Computed values

B<sub>6</sub>N<sub>5</sub>As in R32, rhombohedral | GFN1-xTB (tight binding) | orientationally averaged effective hole mass (harmonic average): 0.637 mₑ
ordered ZnSe<sub>0.2</sub>Te<sub>0.8</sub> in R3m, rhombohedral | Stillinger-Weber (force field) | modulus of rigidity (Hill average): 24.31 GPa | E<sub>VRH</sub>: 64.38 GPa | single-crystal elastic constant C11: 96.22 GPa | single-crystal elastic constant C12: 46.35 GPa | single-crystal elastic constant C13: 41.57 GPa | single-crystal elastic constant C33: 97.55 GPa
CsCl-type ZrPd | BLYP | electronic density of states near the Fermi level (within about 0.2 eV): 1.215 states/eV per atom | Fermi velocity averaged over the Fermi surface: 4.728 10⁵ m/s
ordered NbS<sub>0.5</sub>Se<sub>1.5</sub>, atomically thin sheet | PBE | electronic density of states near the Fermi level (within about 0.2 eV): 0.834 states/eV per atom
α-thorium disilicide | PET-OMat-S (machine-learned potential) | enthalpy of formation: -0.62 eV atom⁻¹; vs measured: formation enthalpy = -167 kJ/mol (give or take 0.021, by direct synthesis calorimetry)
tricalcium tungstate (Ca<sub>3</sub>WO<sub>6</sub>) in R-3, rhombohedral | WC | electron effective mass m*: 1.52 mₑ
Sb in Pm-3m | rSCAN (remark: doubtful: the k-mesh, or the interpolation on it, may be too coarse) | average volume per atom: 29.7 Å3/atom; vs measured: volume = 31.55 Å³/atom (diffraction)
Pt3PdGe2Si2 in Pm, +1.6% uniaxial strain along [100], other dimensions held | PBEsol | electronic density of states near the Fermi level (within about 0.2 eV): 0.250 states/eV per atom | strain-induced change in total energy: 2.857 meV per atom | tension-positive uniaxial stress: 3.803 GPa
Ge<sub>2</sub>BiSbS<sub>5</sub> in Cm, monoclinic | LDA | calculated minimum vertical band gap: 0.447 eV
W2NbAl9 in P-1 | MACE-MPA-0 (machine-learned potential) (remark: doubtful) | modulus of rigidity (Hill average): 86.37 GPa | E<sub>VRH</sub>: 219.4 GPa | isotropic Poisson ratio (VRH): 0.270 | longitudinal wave speed c<sub>L</sub> in a polycrystal: 6.427 km/s | polycrystalline transverse sound velocity: 3.606 km/s | elastic Debye temperature θ<sub>D</sub>: 488.2 K
CsMnCrF<sub>6</sub> in Imma, orthorhombic | PBE+U | unit cell dimension a: 7.542 Å | lattice parameter b: 7.628 Å | length of lattice vector c: 10.78 Å
TaMoSTe3 in P3m1, -2.4% uniaxial strain along [1-100] | rev-vdW-DF2 | electronic density of states near the Fermi level (within about 0.2 eV): 0.612 states/eV per atom | strain-induced change in total energy: 5.592 meV per atom | tension-positive uniaxial stress: -2.988 GPa
ordered In<sub>0.5</sub>Ga<sub>0.5</sub>P in P-4m2, tetragonal, keeping the InGaAs<sub>2</sub> lattice | LDA (remark: without LO-TO splitting) | maximum zone-center phonon frequency (no LO-TO splitting): 300 cm-1; vs measured: unstrained In0.5Ga0.5P (alloy, F-43m): highest zone-centre phonon = 372 cm⁻¹ (infrared transmission)
ordered Nb<sub>0.5</sub>Ta<sub>0.5</sub>W in Cmm2, orthorhombic | PET-OMat-S (machine-learned potential) | lowest zone-center optical phonon frequency (negative if imaginary): 81.69 cm-1
Li<sub>16</sub>Nb<sub>2</sub>N<sub>8</sub>O in R-3, rhombohedral | HSE06@PBE | calculated bandgap energy: 4.55 eV
LaNaOS in P4/nmm, tetragonal | LDA+U (remark: doubtful) | orientationally averaged effective hole mass (harmonic average): 0.760 mₑ